DFT results

Q: What does SevenNet-l3i5 (machine-learned potential) give for the RuNi<sub>2</sub>Cu<sub>2</sub> (001) surface (C2/m) (12.2 Å thick film)?
A: The surface energy is 1.78 J/m².

Task: estimate the DFT-r2SCAN result for the (100) surface of TaNbRu2 (P2/m) (9.0 Å film).
Answer: work function 4.44 eV

Task: estimate the DFT-PBEsol result for Zr3TiCo4Sb4 (P-43m).
Answer: bulk modulus 151 GPa

Q: What does DFT-r2SCAN give for NaInSe<sub>2</sub> (R-3m)?
A: The calculated widest gap near the Fermi level is 1.512 eV and the calculated gap between filled and empty levels is 1.512 eV.

Task: estimate the DFT-PBEsol result for a neutral Ti vacancy in TiTaNb<sub>2</sub>C<sub>4</sub> (P4mm) (32 atoms/cell).
Answer: density of states within about 0.4 eV of the Fermi level 0.293 states/eV per atom

Task: estimate the DFT-PBEsol result for a neutral Zn vacancy (site 2 of 2) in 4H-ZnS (P63mc) (32-atom cell, Zn-rich).
Answer: formation energy 4.05 eV

Task: estimate the SCAN result for a neutral Pb-on-Se antisite defect in Pb<sub>2</sub>SSe (R-3m) (28 atoms/cell).
Answer: calculated gap between filled and empty levels 0.000 eV

Task: estimate the DFT (LDA) result for AgCuF<sub>4</sub> (P2<sub>1</sub>/c).
Answer: formation energy -1.42 eV per atom

Q: What does DFT-PBEsol give for the IrCoGeSi (001) surface (P2<sub>1</sub>) (14.3 Å thick film)?
A: The work function is 4.58 eV.

Q: What does DFT-PBEsol give for Sb substituting for Si in Zn2SiO4 (I-42d) (1 in 4) (remark: doubtful)?
A: The net spin moment of the cell is 0.409 μB and the largest spin moment on one atom is 0.065 μB.

Q: What does PET-OMat-S (machine-learned potential) give for the (010) surface of LiSrSbS3 (P21/c) (12.4 Å film)?
A: The surface energy is 0.60 J/m².

Task: estimate the r2SCAN+rVV10 result for a two-dimensional structure of Sn<sub>3</sub>Ge<sub>5</sub>S<sub>4</sub>Se<sub>4</sub> (Pm) (2L).
Answer: electron effective mass 0.32 electron masses

Q: What does MACE-MPA-0 (machine-learned potential) give for the (11-20) surface of Co3Ge2 (P-6m2) (5.8 Å film)?
A: The surface energy is 1.43 J/m².

Q: What does MACE-MPA-0 (machine-learned potential) give for a neutral single vacancy in Pt (platinum) (27-atom supercell, referenced to the pure elements)?
A: The formation energy is 0.85 eV.
In experiments on Pt (Fm-3m), the vacancy formation energy is 1.4 eV (quenched-in resistivity).

Q: What does DFT-PBEsol give for the LaSO (110) surface (Cmce) (8.0 Å thick film)?
A: The electron affinity is 1.75 eV.

Task: estimate the HSE06+D3(BJ) result for As<sub>2</sub>Se<sub>2</sub>S (C2/m) (remark: doubtful: it includes the strain energy of another functional's geometry).
Answer: energy of mixing from As2Se3 and As2S3 in the C2/m structure 14.75 meV/atom

Task: estimate the PBE+D3(BJ) result for MoSTe (P6<sub>3</sub>mc).
Answer: volume 20.3 Å³ per atom

Task: estimate the r2SCAN+D3(BJ) result for cassiterite (stannic oxide).
Answer: volume 12.0 Å³ per atom
As measured, it has a volume of 11.91 Å³/atom (diffraction).

Task: estimate the rVV10 result for a neutral Se vacancy in PdSe<sub>2</sub> (palladium diselenide) (Pbca) (in the selenium-rich limit, using a cell of 24 atoms).
Answer: formation energy 1.12 eV

Q: What does RPBE give for NbMo<sub>3</sub>N<sub>4</sub> (P-6m2)?
A: The density of states within about 0.4 eV of the Fermi level is 0.353 states/eV per atom.

Q: What does DFT-r2SCAN give for a S atom occupying an I lattice site in La<sub>2</sub>Al<sub>2</sub>I (P6<sub>3</sub>/mmc) (dopant: S, 12.5%)?
A: The density of states within about 0.4 eV of the Fermi level is 0.414 states/eV per atom.

Task: estimate the DFT-PBE result for a Li atom occupying a Be lattice site in wurtzite beryllia (P6<sub>3</sub>mc) (4.17% Li doping, +2.4% biaxial strain in the (0001) plane).
Answer: lattice constant a 2.779 Å, lattice constant c 4.379 Å, mean distance from the doped site to its 4 nearest neighbours 1.869 Å and change in volume per atom 0.254 %

Task: estimate the DFT-PBE result for the YAl<sub>3</sub>N<sub>4</sub> (100) surface (C2/m) (19.8 Å thick film).
Answer: electron affinity 2.48 eV

Task: estimate the DFT-PBE result for HfTiGe<sub>2</sub>O<sub>8</sub> (I-4m2).
Answer: mean electronic relative permittivity 5.289, long-wavelength refractive index (mean over directions) 2.300 and birefringence (extraordinary less ordinary index) 0.114